DFT results

With r²SCAN+rVV10, we obtain for hexagonal BaNbS3 (P63/mmc, No. 194) a current spin polarization along the optimal direction of 0.0 %, a maximum altermagnetic spin splitting of 0.00 eV and an average AM spin splitting of 0.000 eV.

With DFT (PBE), we obtain for FeTa3O6 (P63/mcm) a D_calc of 9.63 g/cc, a formation energy with respect to competing phases of 327 meV/atom, a cohesive energy per atom of 6.90 eV atom⁻¹ and a density of states at the Fermi level of 0.60 per eV per atom.

With r²SCAN+U+rVV10, we obtain for orthorhombic cobalt hydroxide fluoride (Pmn21, No. 31) a maximum altermagnetic spin splitting of 0.33 eV, an average AM spin splitting of 0.040 eV and a stabilization energy of the best altermagnetic state over the best non-altermagnetic state of 6.9 meV per magnetic atom.

Calculations on orthorhombic SrLaScO4 (Cmc21, No. 36) with r2SCAN meta-GGA yield a volume of 14.8 Å³ per atom.

Calculations on hexagonal EuCdSi (P63/mmc, No. 194) with r2SCAN meta-GGA yield a volume of 24.5 Å³ per atom.

Calculations on La2Si2Te (P-6m2) with r2SCAN meta-GGA yield a net magnetic moment μ of 0.00 μB/atom.

With DFT (PBE), we obtain for tetragonal BaMg4Si3 (P4/mmm, No. 123) a shear modulus of 42 GPa and an E of 99 GPa.

Calculations on monoclinic Mo8P5 (Pm, No. 6) with DFT (PBE) yield a net magnetic moment μ of 0.00 μB/atom.

With DD-r²SCANH with spin-orbit coupling, we obtain for HgPt2I6 (C2/m) a DD-r2SCANH minimum direct gap minus fundamental gap of 0.24 eV.

Calculations on rhombohedral Mg2Be2TiN4 (R-3m, No. 166) with HSE06 hybrid DFT yield a calculated smallest direct gap of 2.69 eV.

In the lab, CsCoF4 (I-4c2) shows a volume of 16.69 Å³/atom (diffraction). Calculations on CsCoF4 (P4/mmm) with r²SCAN+rVV10 yield a volume of 16.0 Å³ per atom.

Calculations on rhombohedral Tm2Ir3Al (R-3m, No. 166) with r2SCAN meta-GGA yield a D_calc of 15.04 g/cc, a formation energy with respect to competing phases of 12 meV/atom and a density of states at the Fermi level of 0.47 per eV per atom.